DFT results

β-Y2NCl3 (C2/m, no. 12)
functional: GGA-PBEsol
V/N: 22.2 Å^3/atom
experiment: volume 21.86 Å³/atom (diffraction)

LaCdGa2Al4 (P4/mmm, no. 123)
functional: WC
V/N: 20.5 Å^3/atom

KB2PO6 (P-1, no. 2)
functional: GGA-PBEsol
V/N: 10.7 Å^3/atom

Nb5VMo6Si4 (C2, no. 5)
functional: HSE
V/N: 15.0 Å^3/atom

SrMgIrO6 (P312, no. 149)
functional: r²SCAN
V/N: 13.8 Å^3/atom

Hf2ZrTiSe8 (P2, no. 3)
functional: r2SCAN+D3(BJ)
V/N: 24.4 Å^3/atom

Zr2CoNiPd2Ge3 (Amm2, no. 38)
functional: r²SCAN
V/N: 15.5 Å^3/atom

V3Cr2Al (P4/mmm, no. 123)
functional: HSE
V/N: 12.7 Å^3/atom

Pt2Co3Rh5Ni6 (Fmm2)
functional: GGA-PBEsol
V/N: 12.2 Å^3/atom

Mn8Co4Si3Ge (P-43m)
functional: r²SCAN
remark: doubtful
V/N: 11.4 Å^3/atom

InGa2Y3N6 (Amm2, no. 38)
functional: r²SCAN
V/N: 15.0 Å^3/atom

Mn4Fe7RhSi4 (P-43m, no. 215)
functional: GGA-PBEsol
V/N: 10.8 Å^3/atom

Al2PAs (P2_1/m, no. 11)
functional: r2SCAN+D4
V/N: 22.2 Å^3/atom

MgInGa4O8 (F-43m, no. 216)
functional: GGA-PBEsol
V/N: 11.2 Å^3/atom

Hf4Ta4Te3Se (I4mm, no. 107)
functional: HSE06+D3(BJ)
V/N: 20.5 Å^3/atom

Sc2BiSe (R3m)
functional: r²SCAN
V/N: 23.8 Å^3/atom

LaYN2 (P4/mmm, no. 123)
functional: MS-B86bl
V/N: 16.8 Å^3/atom

In8Se3S (Cm)
functional: GGA-PBEsol
V/N: 25.4 Å^3/atom

Pd3PtIn4 (Im-3m, no. 229)
functional: SevenNet-l3i5 (machine-learned potential)
V/N: 18.2 Å^3/atom

Pd6AgAl2 (Fmmm, no. 69)
functional: r²SCAN
V/N: 14.8 Å^3/atom

Cd2HgC3N6 (C2/m, no. 12)
functional: r²SCAN
V/N: 13.6 Å^3/atom

PbN3Br (P2_1/m, no. 11)
functional: SevenNet-l3i5 (machine-learned potential)
V/N: 19.4 Å^3/atom

La2Ni2Ag (P4/mbm)
functional: GGA-PBEsol
V/N: 20.7 Å^3/atom

ScMnS2 (P4/mmm, no. 123)
functional: r²SCAN
V/N: 17.6 Å^3/atom